Crystal & Symmetry & experiment & Theory & Result \\
\hline
GaFe$_2$Ge$_2$ & C2/m & - & r²SCAN & formation enthalpy 0.10 eV/atom \\
CaAlGe & P-6m2 & - & r²SCAN & D$_{calc}$ 3.39 g/cm^3; ΔE vs. competing phases 42 meV/atom; energy of cohesion 3.71 eV/atom; density of states at the Fermi level 0.33 per eV per atom \\
Cl$_4$O$_3$ & P$\bar{1}$ & - & r²SCAN+D4 & formation enthalpy 0.04 eV/atom \\
PdK$_4$TeSe$_4$ & Pmmm & - & r²SCAN+rVV10 & total magnetic moment per atom 0.00 Bohr magnetons per atom \\
Re$_2$CuLiO$_8$ & F$\bar{4}$3m & - & r²SCAN & atomic volume 13.4 Å³ per atom \\
Hf$_3$Bi$_2$Lu$_2$S$_{12}$ & C2/m & - & r²SCAN+rVV10 & D$_{calc}$ 5.90 g/cm^3; ΔE vs. competing phases 62 meV/atom; energy of cohesion 5.28 eV/atom \\
Mn7O6F2 & P2/m & - & r²SCAN+U & D$_{calc}$ 4.26 g/cm^3; ΔE vs. competing phases 97 meV/atom \\
NSe$_2$Br$_3$ & C2 & - & r²SCAN+D4 & atomic volume 28.9 Å³ per atom \\
SnBiRb$_4$I$_3$ & R3m & - & r²SCAN+rVV10 & ΔE vs. competing phases 33 meV/atom; energy of cohesion 2.75 eV/atom \\
KMn2F6 & Fm-3m & - & GGA-PBE & maximum atomic magnetic moment μ$_{max}$ 3.77 μ_B; saturation magnetisation μ_0M_s 0.79 T; magnitude of the spin polarisation P at the Fermi energy 100 %; energy of the lowest non-ferromagnetic order relative to the ferromagnetic state 16 meV per magnetic atom \\
ZrCl$_3$ (zirconium trichloride) & P6$_3$/mcm & ZrCl3 (phase not stated): density 3 g/cm³ (291 K) & r²SCAN+rVV10 & D$_{calc}$ 3.13 g/cm^3; ΔE vs. competing phases 9 meV/atom; energy of cohesion 4.59 eV/atom \\
SbAsTeSe2 & P1 & - & r²SCAN+D4 & total magnetic moment per atom 0.00 Bohr magnetons per atom \\
Hg$_2$Ba$_2$O$_3$I$_2$ & P$\bar{1}$ & - & r²SCAN & total magnetic moment per atom 0.00 Bohr magnetons per atom \\
FeNaSe$_2$ & I$\bar{4}$2d & - & r²SCAN+rVV10 & maximum atomic magnetic moment μ$_{max}$ 3.47 μ_B; saturation magnetisation μ_0M_s 0.00 T; energy of the lowest non-ferromagnetic order relative to the ferromagnetic state -456 meV per magnetic atom \\
Zn$_4$Pt$_3$Rh & Im$\bar{3}$m & - & GGA-PBE & atomic volume 14.3 Å³ per atom \\
ScTlS$_2$ & P6$_3$/mmc & band gap 1.51 eV (optical) & HSE & calculated energy gap 1.44 eV \\
ZnRbSb & P2$_1$3 & - & r²SCAN & total magnetic moment per atom 0.00 Bohr magnetons per atom \\
MnRbSe$_2$ & I$\bar{4}$m2 & - & GGA-PBE & D$_{calc}$ 4.31 g/cm^3; ΔE vs. competing phases 128 meV/atom; energy of cohesion 3.15 eV/atom; density of states at the Fermi level 0.51 per eV per atom \\
Sn$_2$BiSe$_2$I$_3$ & Cmc2$_1$ & - & r²SCAN+rVV10 & total magnetic moment per atom 0.00 Bohr magnetons per atom \\
Tl3TaSe4 & P-43m & - & r²SCAN & total magnetic moment per atom 0.00 Bohr magnetons per atom \\
UScO$_4$ & C2/c & - & r²SCAN & formation enthalpy -3.63 eV/atom \\
Mn3AsSe2 & R3m & - & r²SCAN & formation enthalpy -0.70 eV/atom \\
(C$_2$H$_3$NCl$_2$)(C$_3$N$_3$Cl$_3$)(Cl$_2$) & P1 & - & r²SCAN+D4 & formation enthalpy -0.08 eV/atom \\
CrFeO$_3$F$_3$ & C2/m & - & GGA-PBE & maximum atomic magnetic moment μ$_{max}$ 3.71 μ_B; saturation magnetisation μ_0M_s 0.00 T; energy of the lowest non-ferromagnetic order relative to the ferromagnetic state -246 meV per magnetic atom \\